Simulation summary

We ran PBE+D3(BJ) on CrI2 (chromium diiodide) in P2_1 (uniaxial strain ∥ [100]: -3%) and found that its average volume per atom is 31 Å³ per atom. In experiments on unstrained CrI2 (Cmc21), the volume is 33.43 Å³/atom (diffraction).
When NbRuCoAl in P4mm (-2.4% biaxial strain in the (001) plane) is calculated with SevenNet-0 (machine-learned potential) (remark: doubtful: it relaxed to a cell whose proportions differ from the given one's by over 8%), the average volume per atom is 14 Å³ per atom.
We ran DFT-PBE on CdSn5O6 in Cm and found that its hole effective mass (harmonic mean over directions) is 1.378 mₑ.
We ran DFT-PBE on beta-trisilicon tetranitride in P6_3/m (uniaxial strain ∥ [0001]: +0.5%) and found that its lowest Γ-point phonon frequency excluding acoustic modes (imaginary reported as negative) is 175.8 cm^-1, its average ε_∞ is 4.273, its polarization-averaged long-wavelength refractive index is 2.067 and its optical birefringence (extraordinary minus ordinary) is 0.025. As measured, Si3N4 (β, P63/m) has a refractive index of 2.05 (at 589 nm, least principal value, depends strongly on additives or impurities). As measured, unstrained Si3N4 (P63/m) has an electronic permittivity of 4.
When Sr2TiRuO6 in I4/m (biaxial ε_∥ = -1.2%, (001) plane) is calculated with DFT-PBE, the out-of-plane strain normal to (001) is 0.913 %.
We ran PBE+D3(BJ) on V2S3Se in P3m1 (on the lattice of Hf2S3Se) and found that its mean nearest-neighbor separation is 2.482 angstrom and its mean bond length between the V site and its 6 nearest neighbours is 2.496 angstrom.
We ran DFT-PBE on ordered Sc0.8Al0.2N in R-3m (biaxial ε_∥ = -3.6%, (0001) plane) and found that its average volume per atom is 10 Å³ per atom.
When LiAlS2 in P3m1 is calculated with DFT (LDA), the elastic modulus C33 is 68.25 GPa and the elastic modulus C44 is 13.24 GPa.
We ran DFT-PBE on Ru2PtNiSi8 in R3m and found that its calculated energy gap is 0.0 eV.
We ran DFT-PBE on 3R delafossite CuYO2 and found that its average volume per atom is 16 Å³ per atom.
We ran DFT-PBEsol on Sr2ZrRuO6 in I4/m (uniaxial strain ∥ [001]: +1.6%) and found that its calculated energy gap is 0.0 eV.
When LaPTe3 in P21/m is calculated with MACE-MPA-0 (machine-learned potential) (remark: doubtful: it relaxed to a cell whose proportions differ from the given one's by over 8%; without LO-TO splitting), the highest Γ-point phonon frequency is 269 cm^-1.